First-principles data

monoclinic Ni₄Co₂AuIn₃ [Pm]
functional: vdW-DF-cx
net magnetization: 0.39 μB per atom

hexagonal Y₃Ni₂MnAl₃ [P6̄2m], under biaxial strain of -2.25% in the (0001) plane
functional: vdW-DF-cx
net magnetization: 0.33 μB per atom

cubic WCo₃ [Pm3̄n]
functional: DFT (PBEsol)
net magnetization: 0.66 μB per atom

orthorhombic TiCo₃Pd₅ [Imm2]
functional: DFT (PBEsol)
net magnetization: 0.58 μB per atom

rhombohedral Li₃CuBr₆ [R3]
functional: r2SCAN meta-GGA
net magnetization: 0.20 μB per atom

monoclinic MnVSe₃ [P2₁/m], under biaxial strain of +0.75% in the (001) plane
functional: r²SCAN+rVV10
net magnetization: 0.00 μB per atom

trigonal Ca₃MnBi₂O₉ [P3̄m1]
functional: r2SCAN meta-GGA
net magnetization: 0.22 μB per atom

hexagonal Ba₂PdNiSb₂ [P6̄m2], under biaxial strain of +2.4% in the (0001) plane
functional: WC
net magnetization: 0.09 μB per atom

Fe6Si [R-3m], at 7.5 GPa
functional: DFT (PBEsol)
net magnetization: 1.62 μB per atom

NdIrP [I41md]
functional: PBEsol+SOC
net magnetization: 1.04 μB per atom

triclinic ordered Hf₀.₅Ti₀.₅VSeTe₃ [P1]
functional: HISS
net magnetization: 0.33 μB per atom

monoclinic Cr₅NiTe₈ [P2/m], under biaxial strain of -1% in the (001) plane
functional: DFT (PBEsol)
net magnetization: 1.01 μB per atom

PdFe4Co4Ni [P4mm]
functional: DFT (PBEsol)
net magnetization: 1.87 μB per atom

TiMn2 [Fd-3m], spins up-up-down-down
functional: DFT (PBEsol)
net magnetization: 0.00 μB per atom

trigonal NaAgBaMnV₂O₈ [P3m1]
functional: HSE06 hybrid DFT
net magnetization: 0.36 μB per atom

L10 CoPt, under biaxial strain of -1.5% in the (001) plane
functional: PBEsol+SOC
net magnetization: 1.05 μB per atom
measured: unstrained CoPt (P4/mmm): net moment = 1.2 μB/atom